Computed values

DFT (PBEsol) predicts that SnZrBa₂O₆ (space group Fm3̄m) (at 3 GPa) has a static dielectric constant of 26.4.
DFT (PBEsol) gives SrAgZn (space group Imm2) a lowest optical phonon frequency at Γ (imaginary shown as negative) of 68.90 cm^-1, an electron-phonon coupling constant λ of 0.343 and a mean free path of electrons at 300 K of 7.384 nm.
r2SCAN meta-GGA gives Cd₂MgS₂Te (space group P3m1) a theoretical min. direct gap of 0.617 eV.
HSE06 hybrid DFT gives Sc2C (space group R-3m) (remark: doubtful) a theoretical min. direct gap of 0.354 eV.
PET-OMAD-S (machine-learned potential) predicts that IrZn₅Ti₂ (space group I4/mmm) has an enthalpy of formation of -0.28 eV per atom.
MACE-MPA-0 (machine-learned potential) gives Cd2HgMgTe4 (space group Pmm2) a G_VRH of 12.60 GPa, an E_VRH of 33.60 GPa, a polycrystalline Poisson's ratio ν (Hill average) of 0.334, a polycrystalline P-wave velocity of 3.035 km s⁻¹, a polycrystalline shear wave velocity of 1.516 km s⁻¹ and an elastic Debye temperature θ_D of 152.8 K.
r2SCAN-L gives B2 MnNi (space group Pm3̄m) (+4.5% uniaxial strain along [111], other dimensions held) a net magnetization of 2.29 μB/atom.
PET-OMat-S (machine-learned potential) gives SrZrAg2 (space group P4/mmm) a K_0 of 53 GPa.
DFT-LDA gives Cu₂CaSiS₄ (space group I4̄2m) (+0.8% uniaxial strain along [100]) (remark: without LO-TO splitting) a highest optical phonon frequency at Γ of 524 cm^-1.
r2SCAN meta-GGA gives Mn₄BC (space group I422) a lowest optical phonon frequency at Γ (imaginary shown as negative) of -182.5 cm^-1.
vdW-DF2 predicts that ScK₂SbTe₂S₂ (space group P2/m) (remark: doubtful: it includes the strain energy of another functional's geometry) has an enthalpy of formation of -1.14 eV per atom.
DFT (PBEsol) gives MoV₅ (space group P4/mmm) a lowest optical phonon frequency at Γ (imaginary shown as negative) of 25.74 cm^-1.
r2SCAN+SOC gives AlScMg₂ (space group P4/mmm) a mean atomic volume of 20.5 Å³/atom.
SevenNet-0 (machine-learned potential) predicts that Ti3W2Ru (space group P4/mmm) has a single-crystal elastic constant C44 of 38.47 GPa, a polycrystalline Poisson's ratio ν (Hill average) of 0.406, a polycrystalline P-wave velocity of 4.997 km s⁻¹, a polycrystalline shear wave velocity of 1.985 km s⁻¹ and an elastic Debye temperature θ_D of 268.9 K.
DFT (PBEsol) gives VZrHfN₃ (space group P6₃mc) a mean atomic volume of 10.5 Å³/atom.
SevenNet-0+D3(BJ) (machine-learned potential) gives Hf₂PbSrO₆ (space group Imm2) a lowest optical phonon frequency at Γ (imaginary shown as negative) of 41.10 cm^-1.
HSE06 hybrid DFT predicts that SnZn₂ (space group Fm3̄m) has a lowest optical phonon frequency at Γ (imaginary shown as negative) of 110.3 cm^-1.
r2SCAN+rVV10 predicts that Sb₂Se₃S (space group Cm) has a m_h* (harmonic average over directions) of 0.362 m_e.
DFT (PBEsol) gives MgCaS₂ (space group Cmcm) a mean atomic volume of 21.8 Å³/atom.
DFT (PBEsol) gives VScO₄ (space group Cmcm) (remark: without LO-TO splitting) a highest optical phonon frequency at Γ of 928 cm^-1. Experimentally, VScO4 (I41/a) has a highest zone-centre phonon of 826.1 cm⁻¹ (powder, Raman).
PBEsol+DMFT predicts that LuTiNO2 (space group I212121) has a largest lasting magnetic moment of any d shell in the paramagnetic regime of 0.035 μB and a highest instantaneous on-site magnetic moment of the d electrons of 1.252 μB.
vdW-DF3-opt1 gives AlIn₃N₃As (space group Pmm2) a near-Fermi-level density of states (DOS, window half-width ≈ 0.2 eV) of 0.113 states/eV per atom.
GFN1-xTB (tight binding) predicts that Ga₄PAs₂Sb (space group P4̄m2) has a mean atomic volume of 24.8 Å³/atom.
HSE06 hybrid DFT gives ZnMg₅S₂Se₂Te₂ (space group P1) a lowest optical phonon frequency at Γ (imaginary shown as negative) of 52.64 cm^-1.